Calculated properties

Crystal, Space group, Case, Functional, Computed band gap [eV], experiment
Cu3V, I4/mmm, -, DFT (LDA), 0.00, -
LaCaSrBaTe4, P2/m, -, DFT-HSE06, 0.00, -
(110) ordered Mg0.25Zn0.75O surface, Cmcm, slab thickness = 11.0 Å, DFT-r2SCAN, 1.95, "Mg0.25Zn0.75O (alloy, wurtzite, P63mc): band gap 3.8 eV (film, 300 K, optical absorption)"
Zn3Co2Hf3, P-62m, -, DFT-HSE06, 0.00, -
Sn2SeTe, I41/amd, -, rSCAN, 0.00, -
(010) W3B surface, Cmcm, slab thickness = 9.2 Å, DFT-PBEsol, 0.00, -
(100) Ni4PdFe surface, C2/m, slab thickness = 15.1 Å, optPBE-vdW, 0.00, -
(311) In2Pt surface, Fm-3m, slab thickness = 7.7 Å, DFT-HSE06, 0.00, -
(100) ordered Mg0.4Cd0.6Te surface, I-4m2, slab thickness = 9.2 Å, DFT-HSE06, 2.60, "Mg0.4Cd0.6Te (alloy, F-43m): band gap 2.35 eV (film, 5 K)"
SnGeSe3, P2_1/c, "sheet, number of layers: 2", HISS, 1.92, -
(001) KAt surface, Fm-3m, slab thickness = 14.4 Å, DFT-HSE06, 4.01, -
TaNbV10, C2/m, -, DFT-HSE06, 0.00, -
BaLa2Co, R3m, "(11-20) surface, 6.1 Å film", DFT-HSE06, 0.00, -
(100) Al2CaSe4 surface, I422, slab thickness = 14.9 Å, SCAN, 3.30, -
Li2O, P4_2/mnm, -, HISS, 5.97, Li2O (Fm-3m): band gap 8.0 eV (single crystal)
Ga2Zn3Ag3, C2/m, -, DFT-HSE06, 0.00, -